DFT-PBE predicts that triclinic Na<sub>2</sub>H<sub>4</sub>NiSe<sub>2</sub>O<sub>10</sub> (space group #2) (-1% biaxial strain in the (100) plane) (remark: doubtful: the differences between the cells may be largely numerical noise or rounding) has a mean electron effective mass of 4.28 m_e. DFT-PBE gives orthorhombic Au<sub>3</sub>Ag<sub>2</sub>In<sub>2</sub>Sn<sub>2</sub> (space group #44) (-1.5% biaxial strain in the (100) plane) a lattice constant a of 4.684 Å, a lattice constant b of 4.615 Å, a lattice constant c of 19.55 Å, a density of 10.01 g/cm³, a mean distance to the nearest neighbour of 2.810 Å and a shortest distance from Au to its first shell of neighbours of 2.796 Å. In experiments on ZnS (F-43m), the volume is 19.78 Å³/atom (diffraction). DFT-PBE gives zinc-blende ZnS (space group F-43m) a volume of 20.2 Å³/atom. DFT-PBE gives Ba2ZrHfO6 (space group P4/mmm) (remark: doubtful) a hole mass (harmonic mean over directions) of 1.145 m_e. DFT-r2SCAN predicts that corundum-type In2O3 (space group R-3c) has an elastic constant C33 of 226.7 GPa and an elastic constant C44 of 66.41 GPa. DFT (LDA) predicts that Sc2TaNbO8 (space group P2) (+2.4% uniaxial strain along [100]) has an energy relative to the unstrained cell of 3.056 meV/atom and a uniaxial stress, positive in tension of 3.794 GPa. As measured, Ba2CoMoO6 (Fm-3m) has a volume of 13.22 Å³/atom (diffraction). PET-OMat-S (machine-learned potential) gives double perovskite Ba₂CoMoO₆ a volume of 13.7 Å³/atom. In experiments on NbC (Fm-3m), the volume is 11.16 Å³/atom (diffraction). DFT-PBE predicts that rocksalt NbC has a volume of 11.2 Å³/atom. SevenNet-l3i5 (machine-learned potential) gives PbCaHf2O6 (space group P4/mmm) a formation energy of -2.90 eV/atom. DFT-r2SCAN gives cubic Al<sub>2</sub>CO (space group #216) (remark: doubtful: it includes the strain energy of another functional's geometry) an energy relative to the R3m order of 8.596 meV/atom. DFT-PBE gives orthorhombic NbCoP (space group #62) a largest spin moment on one atom of 0.000 μB. DFT-PBEsol gives hexagonal Ta<sub>2</sub>Nb<sub>2</sub>CN<sub>3</sub> (space group #187) a theoretical band gap of 0.00 eV. rev-vdW-DF2 gives hexagonal ZrN (space group #194) a lowest optical phonon at the zone centre (negative if imaginary) of 178.2 cm⁻¹. mBJ gives tetragonal KLiTe (space group #129) (+1% biaxial strain in the (001) plane) a theoretical band gap of 3.87 eV. revPBE gives CdTiH3F3 (space group Pmmm) (+2.4% uniaxial strain along [010], other dimensions held) a net magnetic moment of 0.05 μB/atom. DFT-PBEsol predicts that Y2InGaO6 (space group P-3m1) (on the lattice of Sc2InGaO6) has a theoretical smallest direct gap of 1.251 eV.